YFePdAs₂ [No. 156] by r2SCAN, by a search for non-collinear orders => net magnetic moment (non-collinear calculation) 0.00 μB per formula unit
TiW₂Fe [No. 225], (221) surface plane by r²SCAN => E_surf 2.75 J m-2
Ba₂Sr₃(BO₃)₃Cl [No. 20] by DD-RSH-CAM with spin-orbit coupling => calculated energy by which the lowest direct gap exceeds the band gap with the DD-RSH-CAM functional 0.10 eV
Fe₂Ga₂VO₈ [No. 8] by r2SCAN+U => energy gain ΔE of the spin-spiral (SS) state vs. the lowest collinear state 4.8 meV per magnetic atom, twist rate of the spin spiral 415 ° per nm, pitch length of the magnetic spiral 9 angstrom, deviation from collinearity of the nearest mutually rotated spins in the spin spiral 54 degrees
MnSi [No. 63] by r²SCAN => bulk modulus B_0 76 GPa [observed: MnSi (P213): bulk modulus 167 GPa (X-ray diffraction in a diamond anvil cell)]
NbF₄ [No. 139] by r2SCAN+rVV10 => magnetic moment 0.00 μB per atom
CdGaBiSe [No. 186] by r2SCAN+rVV10 => modulus of elasticity in shear 20 GPa, Young's modulus 53 GPa
ScNi₂Pd₄ [No. 65], (010) surface plane by r²SCAN => E_surf 1.86 J m-2